First-principles data

Compound; Symmetry; System; Theory; Result; measured
CaMnSi (100) surface; P4/nmm, No. 129; 5.8 Å film; PBEsol; magnetization M 0.6 μB/atom; -
beta-AlLi; Fd-3m, No. 227; -; PBE; "near-Fermi-level density of states (DOS, window half-width ≈ 0.2 eV) 0.179 states/eV per atom; Fermi-surface average of vF 5.534 10⁵ m/s"; -
Nowotny–Juza AsLiMg; -; neutral antisite Mg on the Li sublattice, 48-atom cell, from the pure elements; PBE; ΔEf 1.4 eV; -
AsIn5P4; Cm, No. 8; neutral In self-interstitial, 30-atom cell; PBE; displacement d_max of the most displaced host atom 0.338 angstrom; -
AlCu; R-3m; Zn substituting for Al, 1 in 16; r2SCAN; near-Fermi-level density of states (DOS, window half-width ≈ 0.4 eV) 0.292 states/eV per atom; -
orthorhombic GeS; Pnma; sheet, 3 layers; HSE06@PBE; calculated direct band gap 1.989 eV; bulk GeS (Pnma): smallest direct gap = 1.7 eV (single crystal, 20 K, photoreflectance)
Al2Ga3N6Sc (10-10) surface; P31m, No. 157; 4.9 Å film; PBE; surface energy σ 1.9 J m⁻²; -
SrCdPI; Pmm2; Hg substituting for Cd, 1 in 8; PBEsol; substitution energy E_sub 0.0 eV; -